First-principles data

Hf<sub>3</sub>Si<sub>2</sub> [P4/mbm] / hybrid DFT (HSE06) / cell volume per atom 18.1 Å3/atom
cubic ScF<sub>3</sub> / RPBE / cell volume per atom 17.3 Å3/atom; vs measured: volume = 16.15 Å³/atom (300 K, diffraction)
L12 FePd3 [Pm-3m] / HSEsol / cell volume per atom 14.0 Å3/atom
cubic MnKCs<sub>2</sub>F<sub>6</sub> / r2SCAN0 / cell volume per atom 18.2 Å3/atom
löllingite-type RuAs<sub>2</sub> / rVV10 / cell volume per atom 17.8 Å3/atom; vs measured: volume = 16.61 Å³/atom (diffraction)
CaC2-type BaO<sub>2</sub> / BLYP / cell volume per atom 17.8 Å3/atom; vs measured: volume = 16.52 Å³/atom (diffraction)
WOF4 [P-1] / optB86b-vdW / cell volume per atom 14.5 Å3/atom; vs measured: WOF4 (C2/m): volume = 14.86 Å³/atom (diffraction)
V<sub>4</sub>KO<sub>10</sub> [Cmcm] / rev-vdW-DF2 / cell volume per atom 13.3 Å3/atom; vs measured: volume = 13.26 Å³/atom (diffraction)
matlockite-type BiOCl / hybrid DFT (HSE06) / cell volume per atom 19.8 Å3/atom; vs measured: volume = 18.52 Å³/atom (diffraction)
LiCsSO<sub>4</sub> [Pnma] / SCAN / cell volume per atom 15.9 Å3/atom; vs measured: volume = 16.25 Å³/atom (diffraction)
NiMn [P4/mmm] / HSEsol / cell volume per atom 12.5 Å3/atom; vs measured: volume = 11.89 Å³/atom (diffraction)
KB<sub>6</sub> [Pm-3m] / rVV10 / cell volume per atom 10.7 Å3/atom